Simulation summary

trigonal Pd$_{9}$Ag$_{2}$Au in P-3m1, trigonal | EAM (force field) | transverse speed of sound in a polycrystal: 1.853 km/s | elastic Debye temperature: 251.7 K
Cd3Zn2Te5 in I-4m2 | TASK | electron effective mass: 0.14 electron masses
trigonal Pt$_{5}$Se$_{6}$Te$_{4}$ in P3m1, trigonal, at p = 2 GPa | r2SCAN | density of states within about 0.4 eV of the Fermi level: 0.299 states/eV per atom
rock-salt AgCl in Fm-3m | PBEsol (remark: without LO-TO splitting) | highest zone-center phonon: 117 cm⁻¹; vs expt.: highest zone-centre phonon = 119 cm⁻¹ (25 K, far-infrared reflection)
Ir2RhP3I5Cl in Cm | r2SCAN+D3(BJ) (remark: doubtful: the gap is so narrow that the bands may be inverted) | electron effective mass: 0.44 electron masses
monoclinic SnSi$_{4}$Ge$_{2}$C in Cm, monoclinic, -1.5% equibiaxial strain in (001) | PET-OMat-S (machine-learned potential) (remark: without LO-TO splitting) | highest zone-center phonon: 705 cm⁻¹
monoclinic PtTeSe$_{4}$ in C2/m, monoclinic | r2SCAN+rVV10 | formation energy: -0.16 eV per atom
cubic TiMnIrSn in F-43m, cubic | mBEEF | formation energy: -0.49 eV per atom
orthorhombic Cr$_{4}$N in Cmmm, orthorhombic, at p = 2.5 GPa | PBEsol | density of states within about 0.2 eV of the Fermi level: 1.044 states/eV per atom
monoclinic Y$_{2}$Co$_{2}$RhSn in C2/m, monoclinic, using the Y$_{2}$Co$_{2}$RhGe cell parameters | PET-OMat-S (machine-learned potential) (remark: without LO-TO splitting) | highest zone-center phonon: 343 cm⁻¹
tetragonal Nb$_{2}$Ge$_{3}$ in I4/mmm, tetragonal | optPBE-vdW | formation energy: -0.14 eV per atom
orthorhombic In$_{4}$AlP$_{4}$As in Imm2, orthorhombic | LDA (remark: doubtful: it includes the strain energy of another functional's geometry) | formation energy: -0.27 eV per atom
stannite Cu2CdSnS4 in I-42m | MS-PBEl | volume: 21.6 Å³ per atom
orthorhombic Y$_{3}$TaO$_{7}$ in C222$_{1}$, orthorhombic | HSE06 | calculated smallest direct gap: 5.484 eV
tetragonal Ti$_{4}$RuPd in P4/mmm, tetragonal | optPBE-vdW | volume: 15.8 Å³ per atom
orthorhombic Mn$_{3}$Mo in Immm, orthorhombic, -2.4% equibiaxial strain in (001) | PBEsol+DMFT | largest lasting moment of a d shell in the paramagnet: 1.399 μB | largest instantaneous moment of a d shell: 2.374 μB | mass enhancement of the quasiparticles: 2.577